First-principles data

[PET-MAD-S 1.6+D3(BJ) (machine-learned potential)] WMoO4 (space group Cm), sheet, 1 layer: cleavage energy E_cl = 0.40 J m⁻²
[BLYP+D3(BJ)+SOC] Cd₂SeTe (space group P4̄m2): energy relative to the composition-weighted average of CdTe and CdSe in their F4̄3m forms = 11.52 meV atom⁻¹
[r2SCAN+D3(BJ)-ATM] NbO₈TaY₂ (space group P1): V/N = 11.8 Å^3/atom
[SevenNet-0 (machine-learned potential)] rock-salt SnS (space group Fm-3m): V/N = 25.0 Å^3/atom; vs experiment: volume = 24.39 Å³/atom (diffraction)
[DFT-PBEsol] CN₃Zr₄ (space group P4/mmm), under +2.4% of biaxial strain in the (001) plane: DOS near E_F (about ±0.4 eV) = 0.316 states/eV per atom
[DFT-PBEsol] Al₆CuPt (space group P4/mmm): DOS near E_F (about ±0.4 eV) = 0.368 states/eV per atom
[PBE0] Se₂W (space group P6₃/mmc), neutral Se-site vacancy, under -4.5% of biaxial strain in the (0001) plane, 24-atom cell: computed maximum gap around the Fermi energy = 1.755 eV, computed HOMO-LUMO gap = 1.755 eV; vs experiment: Se2W (P63/mmc): band gap = 1.2 eV (n-type)
[PW91] (112̄0) WC-type MoP surface, 9.7 Å film: DOS near E_F (about ±0.2 eV) = 0.905 states/eV per atom
[DFT-PBE] H₃LiMg (space group R3c), neutral Li-on-Mg antisite defect, 70-atom cell: average outward relaxation of the first-neighbor shell around the defect = 0.013 Å, maximum atomic displacement in the host lattice = 0.121 Å
[DFT-PBEsol] (112̄0) CGe₂Sn₃ surface (space group P3m1), 8.1 Å film: ionization potential = 4.37 eV
[DFT-PBE] MnAu2 (space group I4/mmm), (001) surface, 17.2 Å film: net magnetic moment μ = 1.37 μB per atom
[DFT-HSE06] InGaAlSb3 (space group Imm2), (100) surface, 11.1 Å film: ionization potential = 4.93 eV
[DFT-PBE] (110) rocksalt CTa surface, 11.0 Å film (remark: doubtful: it includes the strain energy of another functional's geometry): surface formation energy = 3.23 J m⁻²; vs experiment: CTa (phase not stated): mean surface energy = 1.29 J/m² (1373 K)
[PBE+D3] AlGaN₂ (space group Pmc2₁), Al-site Mg, 1 in 8 (remark: doubtful: it includes the strain energy of another functional's geometry): substitution energy = 2.99 eV
[DFT-PBE] (010) ferroelectric orthorhombic HfO₂ surface, 5.0 Å film: conduction band minimum below the vacuum level = 3.66 eV; vs experiment: HfO2 (phase not stated): electron affinity = 2.7 eV
[optB88-vdW] TiTaSi4 (space group F222) (remark: doubtful: it includes the strain energy of another functional's geometry): formation energy = -0.34 eV per atom
[HSE03] Cd5SeTe4 (space group Cm), S substituting for Te (site 3 of 4), 1 in 12: computed maximum gap around the Fermi energy = 1.135 eV, computed HOMO-LUMO gap = 1.135 eV; vs experiment: undoped Cd5SeTe4 (alloy, F-43m): band gap = 1.43 eV (photoluminescence)
[DFT-HSE06] F₄MnNi (space group Cmmm), neutral Mn-on-Ni antisite defect, 24-atom cell (remark: doubtful): computed maximum gap around the Fermi energy = 4.281 eV
[DFT-r2SCAN] Pt8GeSi3 (space group P2/m), neutral Si vacancy (site 1 of 2), 24-atom cell, from the pure elements (remark: doubtful: it includes the strain energy of another functional's geometry): defect formation energy = 2.61 eV
[DFT-PBE] MoS₃TeW, 2D slab (remark: doubtful): conduction band minimum below the vacuum level = 4.37 eV
[DFT-r2SCAN] AlCu, (100)-cut slab, about 11 Å thick, with Ti for the outermost Al: DOS near E_F (about ±0.2 eV) = 0.392 states/eV per atom, spin polarization near the Fermi level = 7.78 %, maximum spin magnetic moment on a single atom = 1.337 μB
[DFT (LDA)] (112̄0) hcp Cu surface, 7.7 Å film: DOS near E_F (about ±0.2 eV) = 0.393 states/eV per atom
[PET-OMAD-S (machine-learned potential)] (001) rocksalt SSr surface (space group Fm3̄m), 8.9 Å film: surface formation energy = 0.43 J m⁻²
[bond-order (force field)] zinc-blende CdSe (space group F-43m), (110) surface, 10.8 Å film: surface formation energy = 0.75 J m⁻²